WSbCl (P6̄m2, #187), at a pressure of 1 GPa / rev-vdW-DF2 / unit cell dimension a: 3.132 Å / c: 14.42 Å / mass density: 9.244 g/cm³ / avg. NN distance r_NN: 2.689 Å / mean Sb-site bond distance (CN = 3): 2.820 Å
C11b MoGe₂ / PBE / unit cell dimension a: 3.334 Å / c: 8.285 Å / mass density: 8.699 g/cm³ / avg. NN distance r_NN: 2.692 Å / minimum first-shell coordination distance d_min of Mo: 2.712 Å / largest Mo–ligand distance in the first coordination shell: 2.802 Å; vs expt.: a = 3.313, c = 8.195 Å (β, X-ray diffraction), density 8.91 g/cm³ (β, MoSi2 type, X-ray)
PbTiN₂ (R3̄m, #166), at a pressure of 8 GPa / PBE / unit cell dimension a: 3.146 Å / c: 17.71 Å / mass density: 9.290 g/cm³ / avg. NN distance r_NN: 2.234 Å / minimum first-shell coordination distance d_min of Pb: 2.617 Å / largest Pb–ligand distance in the first coordination shell: 2.617 Å
KLaTiNbO₆ (F4̄3m, #216) / PBEsol / unit cell dimension a: 7.892 Å / mass density: 5.604 g/cm³ / avg. NN distance r_NN: 2.128 Å / minimum first-shell coordination distance d_min of O: 1.960 Å / largest O–ligand distance in the first coordination shell: 1.987 Å
NbO₂ (I4₁/amd, #141) / PBE / unit cell dimension a: 4.033 Å / c: 8.863 Å / mass density: 5.755 g/cm³ / avg. NN distance r_NN: 2.017 Å; vs expt.: NbO2 (I41/a): density 5.9 g/cm³ (X-ray)
HfTiNb₂Si₄ (Pm, #6), +0.75% (100) biaxial strain / r2SCAN / unit cell dimension a: 5.055 Å / b: 3.745 Å / c: 6.640 Å / mass density: 6.929 g/cm³ / avg. NN distance r_NN: 2.513 Å / minimum first-shell coordination distance d_min of Nb: 2.590 Å
SrAl₂ZrO₆ (I4̄2m, #121), at a pressure of 10 GPa / PBEsol / unit cell dimension a: 5.098 Å / c: 7.427 Å / mass density: 5.658 g/cm³ / avg. NN distance r_NN: 1.951 Å / minimum first-shell coordination distance d_min of Al: 1.857 Å / largest Al–ligand distance in the first coordination shell: 1.876 Å
monoclinic ZrO2 (P21/c), +0.8% biaxial strain in the (100) plane / PBE / unit cell dimension a: 5.161 Å / b: 5.287 Å / c: 5.423 Å / mass density: 5.612 g/cm³ / avg. NN distance r_NN: 2.099 Å / minimum first-shell coordination distance d_min of Zr: 2.063 Å; vs expt.: ZrO2 (P21/c): a = 5.147, b = 5.205, c = 5.319 Å (powder XRD, on the paper's own axes); unstrained ZrO2 (α, monoclinic, P21/c): density 5.68 g/cm³ (293 K)
TaWSe₄ (P6̄m2, #187), +1.5% (0001) biaxial strain / rev-vdW-DF2 / unit cell dimension a: 3.426 Å / c: 12.90 Å / mass density: 8.620 g/cm³ / avg. NN distance r_NN: 2.586 Å / minimum first-shell coordination distance d_min of Ta: 2.601 Å / largest Ta–ligand distance in the first coordination shell: 2.601 Å; vs expt.: unstrained W0.50Ta0.50Se2 (alloy, CdCl2 type, R-3m): density 8.999 g/cm³ (powder, X-ray density)
Zr₂WMo₃N₆ (P3m1, #156), -2% (112̄0) biaxial strain / r2SCAN / unit cell dimension a: 2.888 Å / c: 17.08 Å / mass density: 9.763 g/cm³ / avg. NN distance r_NN: 2.175 Å / minimum first-shell coordination distance d_min of N: 2.148 Å / largest N–ligand distance in the first coordination shell: 2.297 Å
Na4TiP2O9 (Cmme), -1% uniaxial strain along [001] / PBEsol / unit cell dimension a: 7.031 Å / b: 15.60 Å / c: 7.531 Å / mass density: 2.781 g/cm³ / avg. NN distance r_NN: 1.775 Å / minimum first-shell coordination distance d_min of P: 1.522 Å
Pb₂TiSnO₆ (Fm3̄m, #225) / PBE / unit cell dimension a: 8.090 Å / mass density: 8.493 g/cm³ / avg. NN distance r_NN: 2.160 Å / minimum first-shell coordination distance d_min of Sn: 2.072 Å / largest Sn–ligand distance in the first coordination shell: 2.072 Å
TiAl (R3̄m, #166) / PBE / unit cell dimension a: 2.882 Å / c: 14.01 Å / mass density: 3.700 g/cm³ / avg. NN distance r_NN: 2.867 Å; vs expt.: TiAl (γ, P4/mmm): density 3.7 g/cm³
GeFe₂O₄ (Fd3̄m, #227), -1.6% uniaxial strain parallel to [111] / PBE / unit cell dimension a: 8.444 Å / mass density: 5.482 g/cm³ / avg. NN distance r_NN: 1.893 Å / minimum first-shell coordination distance d_min of O: 1.801 Å / largest O–ligand distance in the first coordination shell: 1.801 Å / average transverse strain: 0.629 %; vs expt.: unstrained GeFe2O4 (spinel, Fd-3m): a = 8.411 Å (normal spinel); unstrained GeFe2O4 (spinel, Fd-3m): density 5.51 g/cm³ (calculated from cell)
NdHoFeSi₂ (C2/m, #12) / PBE / unit cell dimension a: 10.69 Å / b: 4.168 Å / c: 10.10 Å / lattice angle β of the conventional cell: 119.1 °
TiCo₂NiSi₂ (Pmc2₁, #26), -3% uniaxial strain parallel to [100] / PBEsol / unit cell dimension a: 3.411 Å / b: 7.692 Å / c: 5.211 Å / mass density: 6.817 g/cm³ / avg. NN distance r_NN: 2.344 Å / minimum first-shell coordination distance d_min of Ti: 2.485 Å
LaZrNO2 (Pmma), at 2.5 GPa / r2SCAN / unit cell dimension a: 5.965 Å / b: 3.971 Å / c: 6.010 Å / mass density: 6.442 g/cm³ / avg. NN distance r_NN: 2.149 Å / minimum first-shell coordination distance d_min of La: 2.412 Å
GaB2N2As (P3m1) / PBEsol / unit cell dimension a: 3.076 Å / c: 7.572 Å / mass density: 5.198 g/cm³ / avg. NN distance r_NN: 1.774 Å / minimum first-shell coordination distance d_min of B: 1.548 Å / largest B–ligand distance in the first coordination shell: 2.050 Å
Pb₂HfSnO₆ (P4/mmm, #123), at a pressure of 2.5 GPa / PBE / unit cell dimension a: 4.134 Å / c: 8.191 Å / mass density: 9.578 g/cm³ / avg. NN distance r_NN: 2.219 Å / minimum first-shell coordination distance d_min of O: 2.025 Å / largest O–ligand distance in the first coordination shell: 2.071 Å
Ti8C5 (R-3m), -0.75% biaxial strain in the (0001) plane / PBE / unit cell dimension a: 6.088 Å / c: 14.94 Å / mass density: 4.603 g/cm³ / avg. NN distance r_NN: 2.109 Å / minimum first-shell coordination distance d_min of Ti: 2.100 Å / largest Ti–ligand distance in the first coordination shell: 2.155 Å; vs expt.: unstrained Ti8C5 (trigonal ordered, R-3m): a = 6.115, c = 14.9 Å
SnGeSi (Cm, #8) / PBE / unit cell dimension a: 13.93 Å / b: 4.207 Å / c: 5.960 Å / mass density: 4.613 g/cm³ / avg. NN distance r_NN: 2.479 Å / lattice angle β of the conventional cell: 115.2 °
W₃Mo₅ (C2, #5), +1.2% (001) biaxial strain / r2SCAN / unit cell dimension a: 5.537 Å / b: 18.08 Å / c: 2.719 Å / mass density: 13.37 g/cm³ / avg. NN distance r_NN: 2.719 Å / minimum first-shell coordination distance d_min of W: 2.719 Å
Sr₂CaTa₃O₉ (P4/mmm, #123) / PBEsol / unit cell dimension a: 4.002 Å / c: 12.05 Å / mass density: 7.758 g/cm³ / avg. NN distance r_NN: 2.166 Å
TaNbW₅Mo (R3m, #160), +0.8% (0001) biaxial strain / r2SCAN / unit cell dimension a: 4.561 Å / c: 21.98 Å / mass density: 16.21 g/cm³ / avg. NN distance r_NN: 2.720 Å / minimum first-shell coordination distance d_min of Nb: 2.743 Å / largest Nb–ligand distance in the first coordination shell: 2.806 Å